Task: estimate the PBEsol result for La4PtO8 (space group Cmmm) (3 GPa).
Answer: atomic volume 13.8 A^3/atom

Q: What does r2SCAN give for MgZnGeSiAs4 (space group I-4) (-1.2% uniaxial strain along [110])?
A: The atomic volume is 22.9 A^3/atom.

Task: estimate the PET-OMat-S (machine-learned potential) result for CuAl2O4 (space group Fd-3m) (3 GPa).
Answer: atomic volume 9.5 A^3/atom
In the lab, CuAl2O4 (Fd-3m) at ambient pressure shows a volume of 9.33 Å³/atom (diffraction).

Task: estimate the r2SCAN result for Ti5Se4 (space group I4/m).
Answer: atomic volume 18.2 A^3/atom

Task: estimate the TM result for YRh2B2C (space group I4/mmm).
Answer: atomic volume 12.2 A^3/atom

Q: What does PBEsol give for V3CuN (space group Pm-3m)?
A: The atomic volume is 11.5 A^3/atom.

Task: estimate the r2SCAN result for chalcopyrite AgAlSe2 (ε_[001] = -0.5%, uniaxial).
Answer: atomic volume 24.5 A^3/atom
When unstrained AgAlSe2 (I-42d) is measured, the volume is 23.83 Å³/atom (diffraction).

Task: estimate the PBEsol result for FeCo2Pt4Ni (space group P2/m) (-1% biaxial strain in the (100) plane).
Answer: atomic volume 12.9 A^3/atom

Task: estimate the LDA result for Ca2Au5Al2 (space group P4/mmm).
Answer: atomic volume 19.1 A^3/atom

Q: What does PBEsol give for LaCoSi2 (space group Cmcm)?
A: The atomic volume is 17.4 A^3/atom.

Q: What does r2SCAN give for Ti5Ni4Al (space group P4/mmm)?
A: The atomic volume is 14.0 A^3/atom.

Task: estimate the SevenNet-l3i5+D3(BJ) (machine-learned potential) result for PtHgF6 (space group R-3).
Answer: atomic volume 14.4 A^3/atom

Q: What does r2SCAN give for NiPtGe4 (space group P21212)?
A: The atomic volume is 16.6 A^3/atom.

Task: estimate the PBEsol result for Cd4Mg3S2Se5 (space group R3m) (biaxially strained by -1.2% in the (11-20) plane).
Answer: atomic volume 20.4 A^3/atom

Task: estimate the PET-OMat-S (machine-learned potential) result for Rb2MnFeC6N6 (space group Fm-3m) (ε_[111] = -1%, uniaxial).
Answer: atomic volume 15.6 A^3/atom

Task: estimate the LDA result for Mn4Co3Pt (space group P4/mmm).
Answer: atomic volume 11.5 A^3/atom

Q: What does r2SCAN give for AlVNb2O8 (space group Cm) (non-spin-polarized)?
A: The atomic volume is 12.1 A^3/atom.

Task: estimate the PBEsol result for Ce2PdIn8 (space group P4/mmm) (ε_[100] = +1.5%, uniaxial).
Answer: atomic volume 23.8 A^3/atom

Task: estimate the AM05 result for ordered PbTe0.5Se0.5 (space group P4/mmm).
Answer: atomic volume 28.8 A^3/atom

Task: estimate the LDA result for TlSbF8 (space group Amm2) (remark: doubtful: it relaxed to a cell whose proportions differ from the given one's by over 8%).
Answer: atomic volume 12.7 A^3/atom

Task: estimate the r2SCAN result for TaV3Pd4 (space group Pmm2).
Answer: atomic volume 14.8 A^3/atom

Q: What does rev-vdW-DF2 give for P (space group Pa-3)?
A: The atomic volume is 32.7 A^3/atom.
In the lab, P (Cmce) shows a volume of 19.03 Å³/atom (293 K, diffraction).

Q: What does r2SCAN give for AgAu5Sn4Sb4 (space group P-1)?
A: The atomic volume is 24.5 A^3/atom.

Q: What does LDA give for L12 FePd3 (ε_[110] = -2.4%, uniaxial)?
A: The atomic volume is 13.5 A^3/atom.

Task: estimate the r2SCAN result for Rb2I3BrF2 (space group I4mm).
Answer: atomic volume 34.5 A^3/atom

Task: estimate the PBEsol result for ordered Si2.5Ge1.5C (space group Cm) (9 GPa).
Answer: atomic volume 15.3 A^3/atom

Task: estimate the PBEsol result for CuAgSb2N4 (space group I-4).
Answer: atomic volume 14.1 A^3/atom

Q: What does PET-OMat-S (machine-learned potential) give for SrAl2O4 (space group P21) (-0.5% biaxial strain in the (010) plane)?
A: The atomic volume is 14.1 A^3/atom.
In experiments on unstrained SrAl2O4 (P21), the volume is 13.71 Å³/atom (diffraction).

Q: What does HSE06 give for CuAgAl2S3Te (space group P1) (P1 configuration, 67% heteroatomic pairs)?
A: The atomic volume is 22.0 A^3/atom.

Task: estimate the r2SCAN result for TiV3Mn8 (space group P-4m2).
Answer: atomic volume 11.8 A^3/atom

Q: What does PBEsol give for SrTi2HfO6 (space group P4/mmm)?
A: The atomic volume is 11.3 A^3/atom.

Q: What does rMS-RPBEl give for SrCaCu2As2 (space group P-3m1)?
A: The atomic volume is 21.7 A^3/atom.